Computed values

With mBJ, we obtain for ZrGeSi2O8 [C2] (C2 order with 100% unlike pairs) a computed energy gap of 6.78 eV.
Calculations on GaAlO$_{3}$ [R3m] (on the lattice of InAlO3) with DFT (PBEsol) yield a computed energy gap of 1.55 eV. As measured, GaAlO3 (alloy, R-3c) has a band gap of 6.45 eV (film, XPS energy-loss onset).
Calculations on CuRuCoNi [F-43m] with vdW-DF-cx yield a computed energy gap of 0.00 eV.
With LDA+U, we obtain for CaMgZn$_{4}$As$_{4}$ [P2/m] (-2.4% biaxial strain in the (001) plane) a computed energy gap of 0.00 eV.
Calculations on epsilon-Ag$_{3}$Sn [Pmmn] (+2.4% biaxial strain in the (001) plane) with PBE+D3(BJ) yield a computed energy gap of 0.00 eV. In experiments on unstrained Ag3Sn (Pmmn), the band gap is 0 eV (a metal, no gap).
Calculations on LaAlO3 [I4/mcm] with PBE0@PBE yield a computed energy gap of 5.94 eV. Experimentally, LaAlO3 (amorphous) has a band gap of 5.6 eV.
Calculations on beta-trisilicon tetranitride [P6$_{3}$/m] (started as P63/m) with RPBE+D3 yield a computed energy gap of 4.31 eV. Measurements on Si3N4 (amorphous) find a band gap of 5.0 eV (stoichiometric).
With DFT (r2SCAN), we obtain for Sr3HfVO7 [I4mm] a computed energy gap of 0.00 eV.
Calculations on Ge$_{2}$SbGaSe$_{5}$ [P3m1] with DFT-LDA (remark: doubtful: the gap is so narrow that the bands may be crossed or inverted) yield a computed energy gap of 0.05 eV.
Calculations on VTiCN [R3m] (+1% uniaxial strain along [1-100]) with RPBE yield a computed energy gap of 0.00 eV.
With HSE06+D3(BJ), we obtain for aluminium antimonide (AlSb) [P6$_{3}$/mmc] (at 0.5 GPa) a computed energy gap of 0.00 eV. Experiment gives AlSb (phase not stated) at ambient pressure a band gap of 1.6 eV (indirect, conduction minimum near X).
With DFT (PBE), we obtain for AuCuSn2 [P-3m1] (-3.6% uniaxial strain along [0001]) a computed energy gap of 0.00 eV.
With DFT (PBEsol), we obtain for GaBP$_{2}$ [P3m1] (+1% biaxial strain in the (0001) plane) a computed energy gap of 0.34 eV.
With hybrid DFT (HSE06), we obtain for Cu4OS [P-43m] (+1% uniaxial strain along [111]) a computed energy gap of 2.39 eV.
With HSE06@PBE, we obtain for Cd2SeTe [P-4m2] (+2% biaxial strain in the (001) plane) a computed energy gap of 1.18 eV.
Calculations on Ba$_{3}$Al$_{2}$Si$_{2}$ [Immm] (-1.5% biaxial strain in the (100) plane) with DFT (r2SCAN) yield a computed energy gap of 0.00 eV.
Calculations on lanthanum orthoniobate (LaNbO$_{4}$) [P2/c] (on the lattice of YNbO4) with DFT (r2SCAN) yield a computed energy gap of 4.06 eV. Experiment gives LaNbO4 (C2/c) an optical gap of 4.35 eV (from a fit that allows for excitons, at an unstated temperature, by diffuse reflectance, on a powder).
With DFT (PBEsol), we obtain for Pb$_{2}$SnTiO$_{6}$ [Fm-3m] (at 1.5 GPa) a computed energy gap of 2.59 eV.
Calculations on Sr2AgGaO4 [P4/mmm] (+3% shear strain between [110] and [001]) with HSE06@PBE yield a computed energy gap of 2.85 eV.
With rSCAN, we obtain for WMo$_{2}$Si$_{6}$ [C222] (+1.5% biaxial strain in the (010) plane) (remark: doubtful: so small a gap may close between the k-points) a computed energy gap of 0.04 eV.
With GW (G₀W₀@PBE), we obtain for GaBAs$_{2}$ [R3m] (+1% biaxial strain in the (10-10) plane) a computed energy gap of 0.66 eV.
With DFT (PBE), we obtain for Cd2AlO4 [Fd-3m] a computed energy gap of 0.00 eV.
With PBE0@PBE, we obtain for Si$_{3}$CO$_{8}$ [C2] (-0.75% biaxial strain in the (001) plane) a computed energy gap of 8.70 eV.
Calculations on aluminium thiophosphate (AlPS$_{4}$) [P-42c] with GW (G₀W₀@PBE) yield a computed energy gap of 4.01 eV.